Calculated properties

When SnHg<sub>2</sub>ZnTe<sub>4</sub> (P-4m2) is calculated with MS-B86bl, the volume is 36.1 Å³/atom.
When Zr4ZnSiC2 (P-6m2) is calculated with SevenNet-0 (machine-learned potential), the volume is 16.8 Å³/atom.
Experimentally, unstrained CuInS2 (I-42d) has a volume of 21.20 Å³/atom (diffraction). We ran LC-ωPBE on CuAu-ordered CuInS<sub>2</sub> (P-4m2) (-1.5% biaxial strain parallel to (110)) and found that its volume is 20.4 Å³/atom.
As measured, unstrained LiCoO2 (R-3m) has a volume of 8.04 Å³/atom (298 K, diffraction). We ran r²SCAN on layered LiCoO2 (R-3m) (+3.6% uniaxial strain along [1-100]) and found that its volume is 8.1 Å³/atom.